DFT results

When the neutral point defect H_i in GaInN2 (space group P3m1, no. 156) (36-atom cell) is calculated with DFT (LDA), the calculated widest gap near the Fermi level is 0.386 eV and the calculated gap between filled and empty levels is 0.000 eV. In experiments on In0.5Ga0.5N (alloy, wurtzite, P63mc), the band gap is 1.75 eV (film, 295 K, optical absorption). When Ga2BP3 (space group Cc, no. 9) is calculated with HSE06@PBE, the calculated widest gap near the Fermi level is 1.728 eV and the calculated gap between filled and empty levels is 1.728 eV. When LiAlS2 (space group P3m1, no. 156) is calculated with PBE+D3(BJ), the calculated widest gap near the Fermi level is 1.441 eV and the calculated gap between filled and empty levels is 1.441 eV. We ran DFT-r2SCAN on S substituting for As (site 4 of 4) in GaAlAs2 (space group P1) (1 in 16) and found that its calculated widest gap near the Fermi level is 1.444 eV and its calculated gap between filled and empty levels is 0.000 eV. We ran SCC-DFTB+LJ (tight binding) on rhombohedral graphite (C) (space group R-3m) (remark: doubtful: the k-points may have missed a band edge, or a crossing of bands) and found that its calculated widest gap near the Fermi level is 0.287 eV and its calculated gap between filled and empty levels is 0.287 eV. In experiments on C (phase not stated), the band gap is 5.48 eV (extrapolated to 0 K). We ran DFT-r2SCAN on Y4As3F3 (space group P2/m, no. 10) and found that its calculated widest gap near the Fermi level is 0.410 eV and its calculated gap between filled and empty levels is 0.410 eV. We ran DFT-PBEsol on PtS (space group P4_2/mmc, no. 131) and found that its calculated widest gap near the Fermi level is 0.456 eV and its calculated gap between filled and empty levels is 0.456 eV. In experiments on it, the optical gap is 0.8 eV (300 K, direct). We ran DFT-PBE on the point defect In_Zn in MgZnO2 (space group Cm, no. 8) (under -1.5% of biaxial strain in the (10-10) plane ({211} on the underlying cubic axes), 1 in 9) and found that its calculated widest gap near the Fermi level is 1.332 eV and its calculated gap between filled and empty levels is 0.000 eV. Experimentally, Mg0.5Zn0.5O (alloy) has a band gap of 4.5 eV (film, metastable solid solution). We ran HSE06@PBE on the point defect P_Sb in HgSb2O6 (space group P-31m, no. 162) (1 in 6) and found that its calculated widest gap near the Fermi level is 2.175 eV and its calculated gap between filled and empty levels is 2.175 eV. When GaAlO3 (space group P1) is calculated with HSE06@PBE, the calculated widest gap near the Fermi level is 5.067 eV and the calculated gap between filled and empty levels is 5.067 eV. When GaAlO3 (alloy, R-3c) is measured, the band gap is 6.45 eV (film, XPS energy-loss onset). When the neutral point defect Va_Zr (site 2 of 2) in HfZr2TiO8 (space group Pm, no. 6) (24-atom cell) is calculated with DFT-PBEsol (remark: doubtful: the moment doesn't fit the electron count, so bands are partly filled on this k-mesh), the calculated widest gap near the Fermi level is 2.595 eV and the calculated gap between filled and empty levels is 0.000 eV. We ran PBE+D3 on the neutral point defect Va_Se in zinc-blende CdSe (space group F-43m, no. 216) (32-atom cell) and found that its calculated widest gap near the Fermi level is 1.606 eV and its calculated gap between filled and empty levels is 1.606 eV. Measurements on undoped CdSe (sphalerite, F-43m) find a band gap of 1.7 eV (300 K, direct). When a neutral S vacancy (next to 3 Cd and 1 Hg) in Cd2HgS2Se (space group Cm) (36-atom cell) is calculated with DFT (LDA), the calculated widest gap near the Fermi level is 0.960 eV and the calculated gap between filled and empty levels is 0.960 eV. When the point defect Zn_In in ScCu2InO4 (space group P-3m1, no. 164) (under -1% of biaxial strain in the (0001) plane, 1 in 4) is calculated with DFT-HSE06, the calculated widest gap near the Fermi level is 2.205 eV, the calculated gap between filled and empty levels is 0.000 eV, the net spin moment of the cell is 1 μB and the largest spin moment on one atom is 0.182 μB. We ran AM05 on the point defect O_N (site 1 of 2) in beta-Si3N4 (1 in 16) and found that its calculated widest gap near the Fermi level is 3.989 eV and its calculated gap between filled and empty levels is 0.000 eV. In experiments on undoped Si3N4 (amorphous), the band gap is 5.0 eV (stoichiometric). We ran vdW-DF on the point defect Zr_Y (site 1 of 2) in Y2ScInN4 (space group P2/m, no. 10) (1 in 8) and found that its calculated widest gap near the Fermi level is 0.703 eV and its calculated gap between filled and empty levels is 0.000 eV. When the neutral point defect Va_O in α-quartz GeO2 (space group P3_121, no. 152) (27-atom cell) is calculated with PBE+D3(BJ), the calculated widest gap near the Fermi level is 2.777 eV and the calculated gap between filled and empty levels is 2.777 eV. Measurements on undoped GeO2 (hexagonal, quartz type, P3121) find a band gap of 6.6 eV. We ran DFT-PBEsol on Al substituting for Si in zinc-blende SiGe (space group F-43m) (1 in 16) and found that its calculated widest gap near the Fermi level is 0.407 eV and its calculated gap between filled and empty levels is 0.000 eV. When Si0.5Ge0.5 (alloy, amorphous) is measured, the optical gap is 1.45 eV (film, hydrogenated a-Si,Ge:H, about 50 at.% Ge, glow discharge, Tauc plot). We ran PBE0@PBE on Ga2Al3Sb5 (space group Imm2, no. 44) and found that its calculated widest gap near the Fermi level is 2.056 eV and its calculated gap between filled and empty levels is 2.056 eV. When Mg substituting for Bi in a sheet of BiSbSeTe2 (1 in 4) is calculated with DFT (LDA), the calculated widest gap near the Fermi level is 0.730 eV and the calculated gap between filled and empty levels is 0.000 eV. When the point defect Pb_Ag in AgAuF4 (space group Fmmm, no. 69) (1 in 4) is calculated with DFT (LDA), the calculated widest gap near the Fermi level is 1.679 eV and the calculated gap between filled and empty levels is 0.000 eV. We ran PBE+D3(BJ) on Mg2SiO4 (space group Fd-3m, no. 227) and found that its calculated widest gap near the Fermi level is 4.758 eV and its calculated gap between filled and empty levels is 4.758 eV. Experimentally, Mg2SiO4 (forsterite, Pnma) has a band gap of 8.7 eV (300 K, normal-incidence specular reflectance). We ran DFT-HSE06 on Zr2Sn2S7Se (space group P3m1, no. 156) and found that its calculated widest gap near the Fermi level is 1.194 eV and its calculated gap between filled and empty levels is 1.194 eV. When the neutral point defect Ge_Si (site 2 of 2) in GeSi2N4 (space group Cc, no. 9) (28-atom cell) is calculated with HSE06@PBE, the calculated widest gap near the Fermi level is 4.716 eV and the calculated gap between filled and empty levels is 4.716 eV. We ran DFT-PBEsol on the point defect As_Te (site 1 of 2) in Zn5Se2Te3 (space group F222, no. 22) (1 in 9) and found that its calculated widest gap near the Fermi level is 0.981 eV and its calculated gap between filled and empty levels is 0.000 eV. When tetragonal BiOI is calculated with HSE06@PBE, the calculated widest gap near the Fermi level is 2.317 eV and the calculated gap between filled and empty levels is 2.317 eV. In the lab, it shows a band gap of 1.74 eV (matlockite, indirect). When Ge2As2Te5 (space group P-3m1, no. 164) is calculated with rev-vdW-DF2, the calculated widest gap near the Fermi level is 0.301 eV and the calculated gap between filled and empty levels is 0.301 eV. We ran DFT-PBEsol on the point defect Sn_As in K2GeAs2 (space group C2/c, no. 15) (1 in 12) and found that its calculated widest gap near the Fermi level is 0.362 eV and its calculated gap between filled and empty levels is 0.275 eV. We ran PBE0 on the point defect Br_S in Ga2SeS (space group P-6m2, no. 187) (12.5% Br) (remark: doubtful: a missing or small moment may come from starting with too little spin, or none) and found that its calculated widest gap near the Fermi level is 0.852 eV, its calculated gap between filled and empty levels is 0.000 eV, its net spin moment of the cell is 0.000 μB and its largest spin moment on one atom is 0.000 μB. When SnSiC2 (space group P3m1, no. 156) is calculated with RPBE, the calculated widest gap near the Fermi level is 1.248 eV and the calculated gap between filled and empty levels is 1.248 eV. We ran HSE06@PBE on MgSiO3 (space group C2/m, no. 12) and found that its calculated widest gap near the Fermi level is 6.314 eV and its calculated gap between filled and empty levels is 6.314 eV. Experiment gives MgSiO3 (enstatite, Pbca) a band gap of 8.8 eV (300 K, normal-incidence specular reflectance). We ran B3LYP on the point defect Ge_Al (site 2 of 2) in InAl2P3 (space group P3m1, no. 156) (1 in 8) and found that its calculated widest gap near the Fermi level is 0.752 eV and its calculated gap between filled and empty levels is 0.000 eV.